Calculated properties

LiCaZn2 [F-43m] by RPBE => density of states within about 0.2 eV of the Fermi level 0.576 states/eV per atom, mean Fermi velocity 4.747 10⁵ m/s, shear modulus (Hill average) 13.99 GPa, Young's modulus (Hill average) 38.54 GPa, elastic constant C11 64.66 GPa, elastic constant C12 46.36 GPa
Li2PbGeS4 [I-4], cell parameters taken from Li2PbGeSe4 by PBE+D3(BJ) => hole mass (harmonic mean over directions) 1.054 m_e
CdMn3S4 [P-3m1], at 1.5 GPa by PBE (remark: doubtful) => density of states within about 0.2 eV of the Fermi level 0.050 states/eV per atom, spin polarisation near the Fermi level 2.81 %
CsLiO [P6_3/mmc] by PBE => volume 18.1 Å³ per atom
NbMoO4 [Cmmm], at 2 GPa by PBEsol => density of states within about 0.2 eV of the Fermi level 0.559 states/eV per atom
NaBiSn2O6 [P4mm], at 1.5 gigapascals by PBE0@PBE => computed band gap 3.90 eV
ScIn2GaO6 [R3] by r2SCAN => hole mass (harmonic mean over directions) 2.071 m_e
InN, biaxially strained by -3% in the (10-10) plane, cell otherwise fixed by PET-OMat-S (machine-learned potential) (remark: without LO-TO splitting) => highest zone-center phonon frequency 586 cm⁻¹ [experiment: InN (F-43m): highest zone-centre phonon = 457 cm⁻¹ (film, Raman scattering)]
ZrTa3Nb4N8 [P3m1], at 12 gigapascals by r2SCAN => lattice constant a 2.951 Å, lattice constant c 22.14 Å, density 11.11 g/cm³, mean distance to the nearest neighbour 2.183 Å, shortest distance from Nb to its first shell of neighbours 2.154 Å, longest distance from Nb to its first shell of neighbours 2.206 Å
NiPS3 [C2/m], biaxially strained by +1.5% in the (001) plane, cell otherwise fixed by rVV10 => computed band gap 0.64 eV [experiment: NiPS3 (C2/m): optical gap = 1.8 eV (roughly, the onset of absorption above weak d–d peaks, between 10 and 400 K, by spectroscopic ellipsometry, on a single crystal)]
Ga4AlP5 [Imm2], biaxially strained by -3.6% in the (001) plane, cell otherwise fixed by HSE06@PBE => computed smallest direct gap 2.368 eV
PtS2 [P-3m1] by GFN1-xTB (tight binding) => lowest optical phonon at the zone centre (negative if imaginary) -203.7 cm⁻¹